[GGA-PBE] O2 Pb1 Sn1 (R3m): lowest q = 0 optical phonon frequency ν_opt (minus sign if imaginary) = 55.33 cm^-1, average high-frequency dielectric constant = 10.11
[optB88-vdW] Nb1 P1 S2 Sc1 (R3m), (0001) in-plane biaxial strain of -1%: D(E) averaged from about 0.2 eV below to about 0.2 eV above EF = 0.462 states/eV per atom, energy difference ΔE with respect to the unstrained lattice = 2.031 meV per atom, average in-plane stress (tensile positive) = -1.781 GPa
[r²SCAN] Pb5C4Ge (P3m1), at 2 GPa: average volume per atom = 21 Å3/atom
[GGA-PBE] low quartz (silica), (0001) in-plane biaxial strain of -1.2%: average volume per atom = 13 Å3/atom [measured: unstrained SiO2 (P3221): volume 12.55 Å³/atom (diffraction)]
[EAM (force field)] Fe5Co2PdNi2 (P4/mmm) (remark: doubtful: it relaxed to a cell whose proportions differ from the given one's by over 8%): lowest q = 0 optical phonon frequency ν_opt (minus sign if imaginary) = 79.44 cm^-1
[GGA-PBE] CSi11 (Pmm2): formation energy per atom = 0.1 eV per atom
[GGA-PBEsol] B1 Cu1 O2 (P2₁/c): mean Cu-site bond distance (CN = 4) = 2.103 Å
[MACE-MPA-0 (machine-learned potential)] Al1 Fe1 Mn1 Ni1 (F4̄3m): formation energy per atom = -0.3 eV per atom
[GGA-PBEsol] Co1 Mo3 (Pm3̄n), fixed Mo₃Ir cell: mean NN distance = 2.541 Å, mean Co-site bond distance (CN = 12) = 2.760 Å
[PET-OMat-S (machine-learned potential)] Cu2 Na1 (Fd3̄m), fixed NaPt₂ cell: GH = 18.26 GPa, VRH Young's modulus = 45.30 GPa, elastic stiffness coefficient c11 = 51.35 GPa, elastic stiffness coefficient c12 = 17.88 GPa, elastic stiffness coefficient c44 = 19.36 GPa, Poisson's ratio (Hill) = 0.240
[GGA-PBEsol] Ga (Cmce), -1.6% uniaxial strain along [010]: D(E) averaged from about 0.2 eV below to about 0.2 eV above EF = 0.222 states/eV per atom, energy difference ΔE with respect to the unstrained lattice = 1.756 meV per atom, uniaxial tensile stress (negative in compression) = -1.673 GPa
[GGA-PBE] HMnO2 (Pnma) (remark: doubtful: the cell's symmetry or starting geometry may have kept it from a lower structure): D_calc = 4.261 g/cm³, mean NN distance = 1.380 Å, length of lattice vector a = 9.628 Å, b-axis lattice constant = 3.164 Å, c-axis lattice parameter = 4.501 Å, mean Mn-site bond distance (CN = 6) = 2.036 Å [measured: density 4.2 g/cm³ (groutite, given as specific gravity), a = 10.667, b = 2.871, c = 4.554 Å (diffraction, on the paper's own axes)]
[GGA-PBE] Co2 Mn1 Ni1 (Pmma): maximum first-shell bond length around manganese = 2.535 Å
[r²SCAN] Cd3 S3 Se2 Zn2 (Cm): calculated direct band gap = 1.495 eV
[GGA-PBE] Pd1 Pt1 S2 Se2, two-dimensional (2D) nanosheet, uniaxial strain of +1.5% parallel to the shortest primitive vector, no Poisson relaxation: energy difference ΔE with respect to the unstrained lattice = 1.713 meV per atom, uniaxial membrane stress (negative in compression) = 0.788 N/m
[r²SCAN] eta2-AlCu (C2/m), +1% biaxial strain in the (001) plane: average volume per atom = 14 Å3/atom [measured: unstrained AlCu (C2/m): volume 14.03 Å³/atom (diffraction)]
[r²SCAN] Ag3 Br4 Cu1 (R3̄m): CBM effective mass = 0.21 mₑ
[GGA-PBEsol] aluminum niobate (Pmn2₁): formation energy per atom = -2.7 eV per atom
[r²SCAN] Mn2SeTe (P-6m2), -1.6% biaxial strain in the (0001) plane: net magnetic moment μ = 0.0 Bohr magnetons per atom
[GGA-PBE] N6 Ti5 Zr1 (C2/m), (001) in-plane biaxial strain of -2%: D(E) averaged from about 0.4 eV below to about 0.4 eV above EF = 0.417 states/eV per atom, energy difference ΔE with respect to the unstrained lattice = 13.30 meV per atom, average in-plane stress (tensile positive) = -10.84 GPa
[WC] Au3 Cu3 Sb1 Sn5 (P3m1): D(E) averaged from about 0.4 eV below to about 0.4 eV above EF = 0.366 states/eV per atom
[HSE06@PBE] As1 Nb2 O10 Ta1 (Pm), pressure: 8 GPa: calculated electronic band gap = 2.0 eV
[HSE06@PBE] O6 Si2 Sn1 (C222), (001) in-plane biaxial strain of +1.5%: calculated direct band gap = 5.171 eV
[GGA-PBE] Cd3 Hg1 Mg2 Te6 (Cm), (100) in-plane biaxial strain of +2%: hole effective mass (harmonic mean over directions) = 0.202 mₑ, energy difference ΔE with respect to the unstrained lattice = 3.012 meV per atom, average in-plane stress (tensile positive) = 0.696 GPa